Simulation summary

| crystal | symmetry | system | functional | volume per atom [Å³ per atom] | experiment |
|---|---|---|---|---|---|
| hexagonal MnCoGe | P6_3/mmc | - | SevenNet-l3i5 (machine-learned potential) | 12.3 | - |
| 2H delafossite CuAlO2 | - | - | DFT-HSE06 | 10.0 | volume 9.99 Å³/atom (diffraction) |
| EuAu | Cmcm | - | PET-OMat-S (machine-learned potential) | 27.9 | - |
| trigonal Ru6PtNi2 | P-3m1 | at 3 GPa | PET-OMat-S (machine-learned potential) | 13.3 | - |
| orthorhombic Sc2Se2Te | Immm | -0.5% biaxial strain in the (001) plane | SCAN+rVV10 | 26.6 | - |
| rhombohedral InGa3Al2N6 | R3 | -3% biaxial strain in the (11-20) plane | PET-OMat-S (machine-learned potential) | 11.5 | - |
| cubic FeSi | Pm-3m | - | DFT-HSE06 | 10.0 | - |
| Co2Ge | Pnma | -1.6% uniaxial strain along [010] | PET-OMat-S (machine-learned potential) | 11.5 | - |
| In2AlP3 | C2/m | - | DFT-PBEsol | 19.1 | - |
| rhombohedral RbAuF6 | R-3 | -0.5% biaxial strain in the (0001) plane | SevenNet-0 (machine-learned potential) | 17.6 | - |
| CaAs | P63/mmc | started as NiAs type | MS-PBEl | 27.2 | CaAs (P-62m): volume 26.39 Å³/atom (diffraction) |
| TiCoSi | Pnma | at 4 GPa | DFT-r2SCAN | 12.6 | - |
| trigonal Nb2CN | P-3m1 | +1.5% biaxial strain in the (10-10) plane | DFT-r2SCAN | 11.2 | - |
| hexagonal TlYbSe2 | P6_3/mmc | - | DFT-r2SCAN | 28.1 | - |
| anti-K2NiF4-type Ca4Bi2O | - | +1.5% biaxial strain in the (100) plane | DFT-r2SCAN | 27.2 | - |
| orthorhombic AgHgS | Ima2 | - | r2SCAN+D3(BJ) | 25.0 | - |